| formula | symmetry | system | theory | remark | result | measured |
|---|---|---|---|---|---|---|
| Ru3As7P5 | P1, triclinic | - | DFT (PBEsol) | doubtful | mean electronic relative permittivity 20.81; long-wavelength refractive index (mean over directions) 4.562 | - |
| GaCo3Sc2 | R-3m, rhombohedral | at 10 GPa | HSE06 hybrid DFT | - | theoretical band gap 0.0 eV | - |
| SnY6GeC2 | Fm-3m, cubic | - | PET-OMat-S (machine-learned potential) | - | volume 23 Å³ per atom | - |
| YRhTe | F-43m | - | SevenNet-0 (machine-learned potential) | - | volume 23 Å³ per atom | - |
| AuMgBa2 | Amm2, orthorhombic | - | WC | - | density of states within about 0.2 eV of the Fermi level 0.760 states/eV per atom; mean Fermi velocity 3.500 10⁵ m/s | - |
| Ga5As4Sb | Imm2, orthorhombic | - | HISS | - | theoretical smallest direct gap 1.364 eV; hole mass (harmonic mean over directions) 0.167 m_e | - |
| Co4V4SiGe3 | P-43m, cubic | at 8 GPa | HSE06 hybrid DFT | - | theoretical smallest direct gap 1.982 eV | - |
| Ni6GeSi2 | P-6, hexagonal | - | BEEF-vdW | - | volume 12 Å³ per atom | - |
| SnAg5 | R32, rhombohedral | +3.6% biaxial strain in the (10-10) plane, other dimensions held | rVV10 | - | theoretical band gap 0.0 eV | - |
| SnCu2Au2Sb | I4mm, tetragonal | -2% biaxial strain in the (001) plane | DFT (PBEsol) | without LO-TO splitting | highest zone-center phonon 179 cm⁻¹ | - |
| AgCd2GaTe4 | I-42m | +1% biaxial strain in the (001) plane, other dimensions held | PET-OMAD-S (machine-learned potential) | - | lowest optical phonon at the zone centre (negative if imaginary) 40.42 cm⁻¹ | - |
| MgLiNaSe2 | P3m1, trigonal | on the lattice of NaLiMgS2 | HSE06 hybrid DFT | - | theoretical smallest direct gap 3.644 eV | - |
| CsAgCdTe2 | I-4m2 | - | mBEEF | - | formation energy -0.7 eV per atom | - |
| beta-V2O5 | P21/m | +2.4% biaxial strain in the (001) plane | r²SCAN+rVV10 | - | volume 11 Å³ per atom | unstrained V2O5 (Pmmn): volume 12.91 Å³/atom (diffraction) |
| Pt2Ga3 | P-3m1, trigonal | - | HSE06 hybrid DFT | - | volume 16 Å³ per atom | volume 15.95 Å³/atom (diffraction) |
| V3Ta2TiC6 | P4mm | - | HSE12 | - | theoretical band gap 0.0 eV | - |
| PdCaSr2Ba | P4/mmm, tetragonal | - | AM05 | without LO-TO splitting | highest zone-center phonon 172 cm⁻¹ | - |
| InCoPdSc | F-43m, cubic | - | r2SCAN meta-GGA | - | formation energy -0.6 eV per atom | - |
| MgScNO | P4/mmm | -2.4% uniaxial strain along [001] | r2SCAN meta-GGA | - | lattice constant a 3.134 Å; lattice constant c 4.265 Å; density 3.936 g/cm³; mean distance to the nearest neighbour 2.133 Å; shortest distance from O to its first shell of neighbours 2.133 Å; longest distance from O to its first shell of neighbours 2.216 Å | - |
| Ga2Al3PAs4 | R3m | - | HSE06 hybrid DFT | - | theoretical band gap 1.8 eV | - |
| Zr2CSb | P6_3/mmc, hexagonal | - | DFT (PBEsol) | - | density of states within about 0.2 eV of the Fermi level 0.499 states/eV per atom; shear modulus (Hill average) 63.93 GPa; Young's modulus (Hill average) 167.1 GPa; elastic constant C11 192.7 GPa; elastic constant C12 117.3 GPa; elastic constant C13 109.9 GPa | - |
| PtCoF6 | R-3, rhombohedral | at 3 GPa | r²SCAN+rVV10 | - | largest spin moment on one atom 2.679 μB | - |
| Ag7Ni | Fm-3m, cubic | - | DFT-LDA | - | volume 15 Å³ per atom | - |
| Zr3HfC4 | Cmmm, orthorhombic | - | PET-OMat-S (machine-learned potential) | - | formation energy -0.9 eV per atom | - |
| GaAgRbF5 | Pmmm, orthorhombic | - | DFT (PBEsol) | - | formation energy -2.2 eV per atom | - |
| WCr3Sb8 | P422, tetragonal | - | r²SCAN+SOC | - | magnetic moment 0.8 μB per atom | - |
| SrBa2Cl6 | P-62m, hexagonal | +3% shear strain between [1-100] and [0001] | PET-OMAD-S+D3(BJ) (machine-learned potential) | - | energy relative to the unstrained cell 1.651 meV/atom; shear stress 0.685 GPa | - |
| Sn2Au2Ba | I4/mmm, tetragonal | - | PET-OMAD-S (machine-learned potential) | - | shear modulus (Hill average) 24.17 GPa; Young's modulus (Hill average) 64.31 GPa; elastic constant C11 91.88 GPa; elastic constant C12 41.22 GPa; elastic constant C13 52.22 GPa; elastic constant C33 94.26 GPa | - |
| CuRbCs4O2Te | P4/mmm, tetragonal | +2.25% shear strain between [110] and [001] | TASK | - | theoretical smallest direct gap 2.479 eV | - |
| AuLi3Se2 | R-3c, rhombohedral | - | DFT (PBEsol) | - | theoretical band gap 2.1 eV | - |
| Sr4NBiO | I4mm, tetragonal | - | DFT-LDA | - | formation energy -1.5 eV per atom | - |
| LiMgN3O6 | R3m | - | DFT-LDA | doubtful: it includes the strain energy of another functional's geometry | formation energy -1.2 eV per atom | - |